First-principles data

## Ga₄Al₄N₅P₃ (Pm), -2.25% uniaxial strain along [001]
DFT (PBE) results
cell parameter a: 4.853 Å
length of lattice vector b: 3.436 Å
lattice parameter c: 13.66 Å
volumetric mass density: 4.008 g/cm3
average nearest-neighbor distance: 1.999 Å
minimum first-shell coordination distance d_min of Ga: 1.970 Å

## zinc-blende GaN (F-43m)
GFN1-xTB (tight binding) results
empirical-model Hv: 8.224 GPa
polycrystalline longitudinal elastic wave velocity v_l: 5.619 km s⁻¹
v_t (polycrystal): 3.180 km s⁻¹
Debye temperature from elastic wave velocities: 448.9 K
experiment: Knoop hardness 1830 kgf/mm², or 17.95 GPa (zincblende); GaN (P63mc): longitudinal speed of sound 7.8 km/s (from the single-crystal elastic constants), transverse speed of sound 4.444 km/s (single crystal, average of measured single-crystal elastic constants); GaN (wurtzite, P63mc): Debye temperature 600 K

## Cu2ZnSnSe4 (I-42m), -0.75% biaxial strain in the (100) plane
PET-OMat-S+D3(BJ) (machine-learned potential) results
E_strained − E_unstrained: 0.520 meV atom⁻¹
direction-averaged in-plane stress σ_ip (positive for tension): -0.482 GPa

## TiW (Cmmm)
PBE+SOC results
density of states at the Fermi level: 1.447 states/eV per atom
average Fermi velocity: 3.704 10⁵ m/s

## MgMn (Pm-3m)
DFT (PBEsol) results
remark: not the ground state
D(E) averaged from about 0.2 eV below to about 0.2 eV above E_F: 0.809 states/eV per atom
average Fermi velocity: 3.777 10⁵ m/s
spin polarisation of the electronic states near the Fermi level: -43.67 %
maximum local spin moment: 3.436 μB

## Ba₂WReO₆ (Fm-3m)
DFT (PBEsol) results
volume per atom: 13.0 Å3/atom

## BaAg2S2 (P-3m1)
GW (G₀W₀@PBEsol) results
calculated smallest direct gap: 1.588 eV

## In₂GaP₃ (I-4m2)
DFT (LDA) results
formation energy: -0.26 eV/atom

## Ti₅Nb₂N₇ (C2/m), C2/m order with 33% unlike pairs
GFN1-xTB (tight binding) results
total energy with respect to the C2/m configuration with 48% unlike-atom pairs: 20.26 meV atom⁻¹

## B2 AuCd (Pm-3m)
DFT (LDA) results
volume per atom: 17.7 Å3/atom
experiment: volume 18.30 Å³/atom (diffraction)

## PbSe₂O₅ (P2₁/c)
r²SCAN+rVV10 results
orientationally averaged effective hole mass (harmonic average): 1.520 m_e

## SnGeSi2P4 (I-4)
PET-OMat-S (machine-learned potential) results
volume per atom: 21.1 Å3/atom

## HfFe5Sn2Ge2 (Cm)
DFT (PBE) results
volume per atom: 16.3 Å3/atom

## Ti3CN2 (P-3m1)
GFN1-xTB (tight binding) results
remark: without LO-TO splitting
highest Γ-point phonon frequency: 500 cm-1

## 2H-SnS2 (P-3m1), +1% biaxial strain in the (0001) plane
PBE+D3(BJ) results
remark: without LO-TO splitting
highest Γ-point phonon frequency: 323 cm-1
experiment: unstrained SnS2 (P-3m1): highest zone-centre phonon 339 cm⁻¹ (single crystal, room-temperature far-infrared reflectivity)

## Gd₂SeP (R-3m)
SevenNet-l3i5 (machine-learned potential) results
remark: without LO-TO splitting
highest Γ-point phonon frequency: 260 cm-1

## NaMg4LaBi4 (P2/m)
DFT (LDA) results
electron effective mass: 0.16 m_e

## TaSbS₅ (Pm)
DFT (PBE) results
avg. 1NN shell distance (S site): 2.497 Å

## NiAl (Pm-3m), on the lattice of PdAl
LAK results
D(E) averaged from about 0.2 eV below to about 0.2 eV above E_F: 0.522 states/eV per atom
average Fermi velocity: 6.390 10⁵ m/s
maximum local spin moment: 0.000 μB

## hexagonal WSi2 (P6422)
DFT (LDA) results
calculated band gap: 0.00 eV
experiment: WSi2 (hexagonal, P6222): band gap 0.4 eV (film, resistivity vs temperature)

## rhombohedral BiAlO3 (R3c), +2.4% uniaxial strain along [0001]
HSEsol results
calculated band gap: 4.15 eV

## LaLuTa2O8 (C2), -3.6% biaxial strain in the (100) plane, other dimensions held
DFT (LDA) results
orientationally averaged effective hole mass (harmonic average): 2.336 m_e

## zinc-blende GaAs, +2% biaxial strain in the (110) plane
DFT (PBE) results
volume per atom: 24.7 Å3/atom
experiment: unstrained GaAs (F-43m): volume 22.59 Å³/atom (diffraction)

## ordered SnS₀.₅Se₀.₅ (R-3m)
optB88-vdW results
volume per atom: 27.4 Å3/atom

## ZrSi5C3Ge3 (Pm)
DFT (PBEsol) results
volumetric mass density: 4.399 g/cm3
average nearest-neighbor distance: 2.051 Å
cell parameter a: 7.491 Å
length of lattice vector b: 3.019 Å
lattice parameter c: 8.401 Å
β angle of the conventional unit cell: 105.3 degrees

## ordered Mg₀.₅Zn₀.₅O (Cmmm), -0.8% biaxial strain in the (001) plane
vdW-DF-cx+U results
E_strained − E_unstrained: 0.719 meV atom⁻¹
direction-averaged in-plane stress σ_ip (positive for tension): -0.971 GPa

## SnPb (Fm-3m)
DFT (PBE) results
D(E) averaged from about 0.2 eV below to about 0.2 eV above E_F: 0.618 states/eV per atom

## PbCd2Te3 (Imm2)
DFT (PBEsol) results
electron effective mass: 0.25 m_e

## TiHfCN (P4/mmm)
optB88-vdW results
C13: 113.7 GPa
C33: 623.3 GPa
C44: 189.4 GPa
ν (Hill average): 0.197
polycrystalline longitudinal elastic wave velocity v_l: 7.429 km s⁻¹
v_t (polycrystal): 4.563 km s⁻¹
experiment: TiHfCN (alloy, Fm-3m): Poisson's ratio 0.21 (sound velocity)

## MgScGaSnN₄ (Pm), +2.4% biaxial strain in the (100) plane
PET-OMAD-S (machine-learned potential) results
E_strained − E_unstrained: 10.40 meV atom⁻¹
direction-averaged in-plane stress σ_ip (positive for tension): 5.058 GPa

## PtCu₂ (P-3m1), +0.5% biaxial strain in the (0001) plane
revPBE results
volume per atom: 13.8 Å3/atom

## L10 MnPd (P4/mmm)
SCAN results
D(E) averaged from about 0.4 eV below to about 0.4 eV above E_F: 0.338 states/eV per atom
maximum local spin moment: 4.123 μB
experiment: MnPd (CuAuI type, P4/mmm): ordered moment 4.4 μB (for Mn, 298 K, neutron diffraction)